When ScTaC2 (R-3m, no. 166) is calculated with DFT (PBE), the N(E) within ~0.4 eV of EF is 0.154 states/eV per atom.

When Ga incorporated on the Zn sublattice (site 3 of 3) in LaYPd5Zn5 (P3m1, no. 156) (sublattice concentration 1/15) is calculated with DFT (PBEsol), the N(E) within ~0.4 eV of EF is 0.430 states/eV per atom.

We ran HSE06 hybrid DFT on ordered Si0.5Ge0.5 (P1, no. 1) and found that its calculated widest DOS gap near the Fermi level EF is 1.185 eV and its calculated energy gap between occupied and unoccupied states is 1.185 eV. Experiment gives Si0.5Ge0.5 (alloy, amorphous) an optical gap of 1.43 eV (film, hydrogenated a-Si,Ge:H, about 50 at.% Ge, magnetron sputtered, Tauc plot).

When a two-dimensional crystal of Hf2ZrSeS5 is calculated with DFT (PBEsol), the ionisation energy is 6.0 eV.

When Au incorporated on the Zn sublattice (site 3 of 6) in Zn6S4SeTe (P3m1, no. 156) (sublattice concentration 1/18) is calculated with DFT (PBEsol), the unit-cell edge length a is 3.886 angstrom, the c is 19.45 angstrom, the mean distance between the dopant and its 4 nearest neighbours is 2.547 angstrom and the per-atom volume change ΔV/V0 is 0.325 %.

We ran MACE-MPA-0 (machine-learned potential) on ordered NiGe0.5Si0.5 (P21, no. 4) and found that its atomic volume is 12 Å^3/atom.

When Sn substituting for Si in CsCl-type RuSi (Pm-3m) (1 in 16) is calculated with LDA (VWN), the N(E) within ~0.4 eV of EF is 0.178 states/eV per atom.

We ran DFT (PBE) on In substituting for Zn (site 2 of 5) in CdZn5O6 (P3m1) (20% In) and found that its unit-cell edge length a is 3.392 angstrom, its c is 16.78 angstrom, its mean distance between the dopant and its 4 nearest neighbours is 2.177 angstrom and its per-atom volume change ΔV/V0 is 6.323 %.

When the neutral Se vacancy (site 3 of 4) in ordered GaTe0.5Se0.5 (P3m1, no. 156) (48-atom host supercell) is calculated with HSE06@PBE, the calculated widest DOS gap near the Fermi level EF is 0.514 eV and the calculated energy gap between occupied and unoccupied states is 0.514 eV. When GaTe0.5Se0.5 (alloy, monoclinic, C2/m) is measured, the band gap is 1.8 eV (nanostructure, photoluminescence).

When Hg3Zn2SeTe4 (Cm, no. 8) is calculated with PET-OMat-S (machine-learned potential), the formation energy from the elements is -0.3 eV atom⁻¹.

We ran r2SCAN meta-GGA on the neutral Te vacancy in Li2ZrTeO6 (R3, no. 146) (40-atom host supercell) and found that its calculated widest DOS gap near the Fermi level EF is 1.684 eV and its calculated energy gap between occupied and unoccupied states is 1.095 eV. Experimentally, undoped Li2ZrTeO6 (R3) has a band gap of 4.06 eV.

We ran DFT (PBE) on the ordered Ge0.5Si0.5O2 (010) surface (Cmmm, no. 65) (12.4 Å thick layer) and found that its E_surf is 0.9 J m-2.

When Li3AgH4F8 (R-3m) is calculated with SevenNet-l3i5 (machine-learned potential), the stiffness matrix element C44 is 5.86 GPa, the highest zone-center phonon frequency of the computed cell is 1597 cm^-1 and the ΔE_mix vs. R-3m AgHF2 and R-3m LiHF2 is 25.59 meV atom⁻¹.

When the ordered Ga0.25Al0.75As (11-20) surface (R3m, no. 160) (4.0 Å thick layer) is calculated with MACE-MPA-0 (machine-learned potential), the E_surf is 0.6 J m-2.

We ran DFT (PBE) on Ta substituting for W in CrWN2 (Pmm2) (12.5% Ta) and found that its N(E) within ~0.4 eV of EF is 0.615 states/eV per atom.

We ran DFT (PBE) on a two-dimensional crystal of Al5InTeSe3S2 (remark: doubtful) and found that its ionisation energy is 5.4 eV.

When neutral Zn on the Cd site in Mg2CdZn3O6 (P3m1, no. 156) (48-atom cell, chemical potentials of the pure elements) is calculated with DFT (PBEsol), the formation energy E_f is -0.5 eV.

We ran DFT (PBE) on Li4Zn4As3P (P-43m) and found that its compression modulus is 56 GPa.

When a sheet of 3R-NbS2 (R3m) (5 layers) is calculated with DFT-LDA, the vacuum work function is 6.3 eV.

We ran DFT (PBE) on the NiAs-type CrSb (10-10) surface (P63/mmc, no. 194) (10.4 Å thick layer) (remark: doubtful: a reported test of magnetic order or of stability may not show what is said of it) and found that its magnetic moment per atom is 1.5 μB per atom.

When the HfZrCN (11-20) surface (R3m, no. 160) (6.5 Å thick layer) is calculated with DFT (PBEsol), the E_surf is 3.4 J m-2.

We ran DFT (PBE) on a neutral Na vacancy in NaCuAs (P63/mmc) (24-atom cell, from the pure elements) and found that its formation energy E_f is 2.0 eV.

When the ordered CdSe0.5Te0.5 (11-20) surface (R3m, no. 160) (4.5 Å thick layer) is calculated with DFT (PBEsol), the E_vac − E_CBM is 3.6 eV.

When LiGa3 (Pm-3m, no. 221) is calculated with vdW-DF-cx, the N(E) within ~0.2 eV of EF is 0.339 states/eV per atom and the Fermi velocity averaged over the Fermi surface is 12.57 10⁵ m/s.

When the In2SbBi (010) surface (P21/m, no. 11) (9.7 Å thick layer) is calculated with DFT (PBE) (remark: doubtful: it includes the strain energy of another functional's geometry), the E_surf is 0.4 J m-2.

When the Fe2Ni (0001) surface (P-3m1, no. 164) (4.9 Å thick layer) is calculated with DFT (PBE), the mean nearest-neighbor separation is 2.362 angstrom, the distance between the top and bottom atomic planes of the slab is 3.685 angstrom and the shortest interatomic contact is 2.343 angstrom.

We ran r2SCAN meta-GGA on 1T-TiSSe and found that its calculated band gap Eg is 0.0 eV.

We ran MACE-MPA-0 (machine-learned potential) on the ScGaO3 (001) surface (Pnma, no. 62) (5.0 Å thick layer) and found that its E_surf is 1.3 J m-2.

We ran r²SCAN+rVV10 on Fe incorporated on the Mo sublattice (site 1 of 3) in WMo3S4Te4 (P3m1, no. 156) (sublattice concentration 1/9) (remark: doubtful: the moment doesn't fit the electron count, so bands are partly filled on this k-mesh) and found that its cell spin magnetic moment is 2.159 Bohr magnetons and its maximum local spin moment is 3.018 Bohr magnetons.

When ordered Mg0.75Zn0.25O (Pm-3m, no. 221) is calculated with RPBE, the highest zone-center phonon frequency of the computed cell is 493.7 cm^-1 and the ΔE_mix vs. Fm-3m MgO and Fm-3m ZnO is -8.603 meV atom⁻¹.

When MnFeTe2 (P-3m1) is calculated with DFT (PBE), the magnetic moment per atom is 1.3 μB per atom.

We ran GLLB-SC on Cd4Mg3ZnSe3Te5 (Pm, no. 6) and found that its electron effective mass is 0.14 m0.